Simulation summary

* LaMnSi (lanthanum manganese silicide) (P4/nmm): DFT-r2SCAN near-Fermi-level density of states (DOS, window half-width ≈ 0.2 eV) 0.828 states/eV per atom, spin polarisation of the electronic states near the Fermi level -20.39 %, maximum spin magnetic moment on a single atom 3.259 μ_B; vs experimental value: ordered moment = 3.27 μB (powder, for Mn, 1.4 K, neutron diffraction)